{"formula": "Be2Zn2TeSe3", "sg": "No. 6", "case": "(100) plane strained biaxially by -2%", "xc": "optB88-vdW", "volume [Å^3/atom]": 21.0}
{"formula": "CoNi2Cd3", "sg": "No. 123", "xc": "PBEsol", "volume [Å^3/atom]": 14.3}
{"formula": "NiCuN", "sg": "No. 129", "case": "pressure: 12 GPa", "xc": "HSE06", "remark": "doubtful: it relaxed to a cell whose proportions differ from the given one's by over 8%", "volume [Å^3/atom]": 9.3}
{"formula": "Mo3Rh2Cu3", "sg": "P-4m2", "xc": "WC", "volume [Å^3/atom]": 13.6}
{"formula": "ordered Si0.3Ge0.7", "sg": "No. 160", "case": "(0001) plane strained biaxially by +1%", "xc": "r2SCAN+SOC", "volume [Å^3/atom]": 22.3}
{"formula": "Ruddlesden-Popper Ba2ZrO4", "case": "+1% [100] uniaxial strain", "expt.": "unstrained Ba2ZrO4 (I4/mmm): volume = 17.16 Å³/atom (diffraction)", "xc": "PET-MAD-S 1.6 (machine-learned potential)", "volume [Å^3/atom]": 17.0}
{"formula": "ordered Cu5Sn0.5Ge0.5", "sg": "No. 12", "xc": "PET-MAD-S 1.6 (machine-learned potential)", "volume [Å^3/atom]": 12.7}
{"formula": "NbInSn", "sg": "No. 63", "xc": "r2SCAN+SOC", "volume [Å^3/atom]": 20.8}
{"formula": "ScTa2Al4", "sg": "No. 139", "xc": "rev-vdW-DF2", "volume [Å^3/atom]": 17.8}
{"formula": "Sr2Ca2P2S", "sg": "I4/mmm", "xc": "r2SCAN-L", "volume [Å^3/atom]": 28.8}
{"formula": "LaZrNi4Ga2", "sg": "No. 187", "xc": "PBEsol", "volume [Å^3/atom]": 15.7}
{"formula": "Y2CN2O2", "sg": "No. 164", "xc": "SevenNet-0 (machine-learned potential)", "volume [Å^3/atom]": 14.3}
{"formula": "CsCl-type RhIn", "case": "(110) plane strained biaxially by +0.8%", "expt.": "unstrained RhIn (Pm-3m): volume = 16.32 Å³/atom (diffraction)", "xc": "PET-OMat-S (machine-learned potential)", "volume [Å^3/atom]": 17.1}
{"formula": "HfIn2", "sg": "P4/mmm", "xc": "r2SCAN+D3(BJ)", "volume [Å^3/atom]": 23.0}
{"formula": "AlVO4", "sg": "No. 63", "xc": "r2SCAN", "volume [Å^3/atom]": 10.8}
{"formula": "In2AlGaB2N6", "sg": "No. 1", "case": "pressure: 1.5 GPa", "xc": "r2SCAN", "volume [Å^3/atom]": 11.0}